| crystal | symmetry | lab value | theory | remark | result |
|---|---|---|---|---|---|
| rhombohedral Bi2Te3 | R-3m | shear modulus = 18 GPa (polycrystal, 300 K, resonant ultrasound), Young's modulus = 32 GPa, C11 = 68.5 GPa (280 K, ultrasound), C12 = 21.77 GPa (single crystal, 300 K), C13 = 27.04 GPa (single crystal, 300 K, sound velocity) | r²SCAN0 | - | shear modulus (isotropic average) 12.8 GPa; orientation-averaged Young's modulus 31.8 GPa; isotropic Poisson's ratio 0.243; c11 66.3 GPa; c12 17.9 GPa; c13 9.9 GPa |
| C40 NbSi2 | P6222 | formation enthalpy = -32.1 kcal/mol, or -0.464 eV/atom (298 K) | BEEF-vdW | - | E_form -0.5 eV atom⁻¹ |
| B19 MoPt | - | a = 4.475, b = 2.729, c = 4.914 Å (on the paper's own axes) | r²SCAN0 | - | a-axis lattice constant 4.435 Å; b-axis lattice constant 2.704 Å; lattice parameter c 4.932 Å |
| MnWO4 | P2/c | highest zone-centre phonon = 885 cm⁻¹ (wolframite, highest Raman-active mode (Ag); infrared modes not listed, Raman spectroscopy) | BEEF-vdW | without LO-TO splitting | highest Γ-point phonon frequency 815 cm^-1 |
| δ-CsSnI3 | - | - | AM05 | - | calculated smallest valence-to-conduction band separation at the same k-point 2.13 eV |
| h-YInO3 | - | static permittivity = 10 (295 K, impedance spectroscopy) | r²SCANh | - | static dielectric constant ε0 12 |
| SrFe12O19 | P63/mmc | - | PBE0 | - | E_form -1.9 eV atom⁻¹ |
| BaCuSeF | P4/nmm | - | r²SCAN+D4 | - | average volume per atom 20 Å³ per atom |